Computed values

Mn3Ni3AsP2 [P-6], +2.4% biaxial strain in the (0001) plane, other dimensions held / rev-vdW-DF2 / density of states within about 0.2 eV of the Fermi energy: 0.710 states/eV per atom / spin polarisation near the Fermi level: -55.76 % / highest spin magnetic moment among all atomic sites: 2.424 μB
ZnO [P42/mnm] / r2SCAN+rVV10 / calculated band-gap energy: 1.17 eV; vs experiment: ZnO (wurtzite, P63mc): band gap 3.4 eV (300 K)
Ag2InGaO4 [P-6m2] / DFT (PBE) / wavenumber of the lowest-lying optical phonon at the Brillouin zone centre (negative if imaginary): 18.43 1/cm
B20 CoGe [P2_13], at 15 GPa / DFT (PBE) / length of lattice vector a: 4.514 Å / crystal density: 9.503 g/cm³ / mean nearest-neighbor separation: 2.349 Å / shortest center-to-vertex distance in the Ge coordination polyhedron: 2.349 Å / maximum first-shell bond length around germanium: 2.798 Å / relative volume change: -7.390 %; vs experiment: CoGe (Ni3Sn4 type, C2/m) at ambient pressure: density 8.24 g/cm³ (pycnometric); CoGe (cubic B20 (FeSi type), P213) at ambient pressure: a = 4.631 Å (powder, earlier published value)